## zinc-blende gallium monoarsenide, -1.2% axial strain in the [110] direction
GGA-PBEsol results
cell volume per atom: 22.6 Å³/atom
observed: unstrained GaAs (F-43m): volume 22.59 Å³/atom (diffraction)

## α-nickel sulphide [P63/mmc]
LDA results
cell volume per atom: 12.5 Å³/atom
observed: volume 13.60 Å³/atom (diffraction)

## B2 RuZr [Pm-3m]
GGA-PBEsol results
density ρ: 9.460 g/cm3
mean nearest-neighbor separation: 2.799 Å
a-axis length: 3.232 Å
mean distance d_avg of the 8 nearest atoms from the Zr site: 2.799 Å
observed: a = 3.25 Å (CsCl type)

## chalcopyrite CuAlS2 [I-42d]
PET-OMAD-S (machine-learned potential) results
shear modulus (VRH average): 32.94 GPa
aggregate Young's modulus Y (VRH): 87.79 GPa
elastic constant C11: 113.2 GPa
elastic constant C12: 73.29 GPa
elastic constant C13: 74.68 GPa
elastic constant C33: 114.9 GPa